DFT results

[DFT (LDA)] SnSiGe2 in P3m1: lattice constant a = 4.082 Å, lattice constant c = 6.740 Å, density = 4.987 g/cm³, mean distance to the nearest neighbour = 2.454 Å, shortest distance from Si to its first shell of neighbours = 2.399 Å, longest distance from Si to its first shell of neighbours = 2.534 Å
[DFT (r2SCAN)] zirconium titanate in P2_12_12: lattice constant a = 4.742 Å, lattice constant b = 5.106 Å, lattice constant c = 5.651 Å, density = 4.929 g/cm³, mean distance to the nearest neighbour = 1.963 Å; vs experiment: ZrTiO4 (orthorhombic, Pbcn): density 5.15 g/cm³ (theoretical density from unit cell)
[PBE+D3(BJ)] selenium disulfide in C2, 4 GPa: lattice constant a = 6.597 Å, lattice constant b = 3.862 Å, lattice constant c = 9.421 Å, density = 3.960 g/cm³, mean distance to the nearest neighbour = 2.151 Å, shortest distance from Se to its first shell of neighbours = 2.299 Å
[DFT (PBE)] Pb4SeTe3 in R-3m: lattice constant a = 4.580 Å, lattice constant c = 44.89 Å, density = 7.883 g/cm³, mean distance to the nearest neighbour = 3.222 Å
[PBE+U] CsBeCrF6 in P2_1/m: lattice constant a = 6.785 Å, lattice constant b = 5.240 Å, lattice constant c = 8.555 Å, β of the conventional cell = 109.2 °
[PBE+U] Ba2MgCr3O9 in Fmm2: lattice constant a = 7.878 Å, lattice constant b = 23.45 Å, lattice constant c = 7.699 Å
[DFT (PBE)] tetragonal lithium indium oxide, (001) in-plane biaxial strain of +1.2%: lattice constant a = 4.427 Å, lattice constant c = 9.330 Å, density = 5.584 g/cm³, mean distance to the nearest neighbour = 2.196 Å, shortest distance from Li to its first shell of neighbours = 2.218 Å, longest distance from Li to its first shell of neighbours = 2.218 Å; vs experiment: unstrained LiInO2 (tetragonal, α-LiFeO2 type, I41/amd): a = 4.316, c = 9.347 Å (X-ray diffraction)
[DFT (PBEsol)] Ti3VO6 in R3: lattice constant a = 4.997 Å, lattice constant c = 13.95 Å, density = 4.797 g/cm³, mean distance to the nearest neighbour = 1.975 Å
[DFT (PBEsol)] YLuSi2O7 in C2, uniaxial strain ε = +1% along [001]: lattice constant a = 6.764 Å, lattice constant b = 8.815 Å, lattice constant c = 4.773 Å, density = 5.153 g/cm³, mean distance to the nearest neighbour = 1.741 Å, shortest distance from Si to its first shell of neighbours = 1.635 Å
[DFT (PBE)] CsAuCuCl3 in Ama2, uniaxial strain ε = +1.6% along [100]: lattice constant a = 6.028 Å, lattice constant b = 13.98 Å, lattice constant c = 9.192 Å, density = 4.286 g/cm³, mean distance to the nearest neighbour = 2.551 Å, shortest distance from Cu to its first shell of neighbours = 2.262 Å
[DFT (PBE)] Li2Pd3TeO8 in R-3m: lattice constant a = 6.100 Å, lattice constant c = 16.16 Å, density = 5.630 g/cm³, mean distance to the nearest neighbour = 1.986 Å
[DFT (PBEsol)] CdZn4O5 in Cm, (001) in-plane biaxial strain of +1.6%: lattice constant a = 11.10 Å, lattice constant b = 3.329 Å, lattice constant c = 8.060 Å, density = 5.933 g/cm³, mean distance to the nearest neighbour = 1.998 Å, shortest distance from Zn to its first shell of neighbours = 1.966 Å
[DFT (PBE)] A15 Ti3Ir: lattice constant a = 5.016 Å, density = 8.837 g/cm³, mean distance to the nearest neighbour = 2.582 Å, shortest distance from Ti to its first shell of neighbours = 2.508 Å, longest distance from Ti to its first shell of neighbours = 3.072 Å; vs experiment: a = 5.009 Å (A15)
[r2SCAN+rVV10] CoPSe3 in R-3, 8 GPa: lattice constant a = 6.072 Å, lattice constant c = 16.35 Å, density = 6.239 g/cm³, mean distance to the nearest neighbour = 2.295 Å, shortest distance from P to its first shell of neighbours = 2.201 Å, longest distance from P to its first shell of neighbours = 2.308 Å
[DFT (r2SCAN)] TaW in P2/m, uniaxial strain ε = +1% along [100]: lattice constant a = 2.843 Å, lattice constant b = 4.544 Å, lattice constant c = 10.47 Å, density = 17.97 g/cm³, mean distance to the nearest neighbour = 2.747 Å, shortest distance from Ta to its first shell of neighbours = 2.737 Å
[DFT (PBEsol)] Ta2Cr3NbC6 in Pmmm: lattice constant a = 3.058 Å, lattice constant b = 4.289 Å, lattice constant c = 9.172 Å, density = 9.426 g/cm³, mean distance to the nearest neighbour = 2.144 Å, shortest distance from Nb to its first shell of neighbours = 2.144 Å
[DFT (PBE)] PtNi3Si4 in Pm: lattice constant a = 5.279 Å, lattice constant b = 3.433 Å, lattice constant c = 5.754 Å, density = 7.700 g/cm³, mean distance to the nearest neighbour = 2.322 Å, β of the conventional cell = 90.22 °
[DFT (PBE)] TiRh2CuAl8 in Cmmm: lattice constant a = 5.452 Å, lattice constant b = 8.861 Å, lattice constant c = 8.803 Å, density = 4.163 g/cm³, mean distance to the nearest neighbour = 2.584 Å
[PBE+D3(BJ)] SnHfS2Se2 in P2/m: lattice constant a = 5.955 Å, lattice constant b = 3.693 Å, lattice constant c = 6.453 Å, density = 6.077 g/cm³, mean distance to the nearest neighbour = 2.603 Å, β of the conventional cell = 91.59 °
[DFT (PBE)] LiF in Fm-3m: lattice constant a = 4.059 Å, density = 2.576 g/cm³, mean distance to the nearest neighbour = 2.030 Å; vs experiment: a = 4.02 Å (X-ray diffraction), density 2.64 g/cm³ (NaCl type)
[DFT (PBE)] Cu2Ni3Sn2 in Cm, -1.2% biaxial strain in the (100) plane: lattice constant a = 11.34 Å, lattice constant b = 3.919 Å, lattice constant c = 5.212 Å, density = 8.317 g/cm³, mean distance to the nearest neighbour = 2.430 Å, shortest distance from Sn to its first shell of neighbours = 2.512 Å
[DFT (r2SCAN)] Ti2TaW3 in P3m1, (0001) in-plane biaxial strain of -0.8%: lattice constant a = 4.473 Å, lattice constant c = 5.634 Å, density = 14.09 g/cm³, mean distance to the nearest neighbour = 2.724 Å, shortest distance from Ta to its first shell of neighbours = 2.715 Å, longest distance from Ta to its first shell of neighbours = 3.267 Å
[DFT (PBE)] GeSiO4 in Cmmm, (001) in-plane biaxial strain of +0.8%: lattice constant a = 6.175 Å, lattice constant b = 6.251 Å, lattice constant c = 2.788 Å, density = 5.082 g/cm³, mean distance to the nearest neighbour = 1.828 Å, shortest distance from Ge to its first shell of neighbours = 1.871 Å
[DFT (PBEsol)] CsCuO2 in Cmcm, -1.5% biaxial strain in the (001) plane: lattice constant a = 5.181 Å, lattice constant b = 11.81 Å, lattice constant c = 5.473 Å, density = 4.533 g/cm³, mean distance to the nearest neighbour = 2.087 Å, shortest distance from O to its first shell of neighbours = 1.825 Å; vs experiment: CsCuO2 (Cmcm): a = 5.22, b = 12.19, c = 5.43 Å (diffraction, on the paper's own axes)